Calculated properties

ScBiO3 (P4mm) / PBEsol (remark: without LO-TO splitting) / ω_max(Γ): 606 cm^-1
CuYOS (Pmm2) / PBEsol (remark: without LO-TO splitting) / ω_max(Γ): 481 cm^-1
wurtzite ZnSe / PBEsol (remark: without LO-TO splitting) / ω_max(Γ): 214 cm^-1 [measured: ZnSe (zincblende, F-43m): highest zone-centre phonon = 207 cm⁻¹ (Raman scattering)]
WTiNa2O6 (R3) / PET-OMAD-S (machine-learned potential) (remark: without LO-TO splitting) / ω_max(Γ): 919 cm^-1